{"formula": "rhombohedral ordered AlP₀.₅Sb₀.₅", "sg": "R3̄m", "xc": "r2SCAN", "density of states at the Fermi level [states/eV per atom]": 0.331}
{"formula": "AgInO2", "sg": "R-3m", "xc": "LDA", "volume [A^3/atom]": 12.7, "experiment": "volume = 14.63 Å³/atom (diffraction)"}
{"formula": "tetragonal KLaSn₂O₆", "sg": "P4/mmm", "xc": "r2SCAN", "enthalpy of formation [eV/atom]": -2.44}
{"formula": "Ge2BiSb3Te8", "sg": "Pm", "case": "+1.5% biaxial strain in the (001) plane, other dimensions held", "xc": "HSE06@PBE", "remark": "doubtful: the step to a band edge, which was taken from another method's bands, may not hold here", "computed E_g^dir [eV]": 0.434}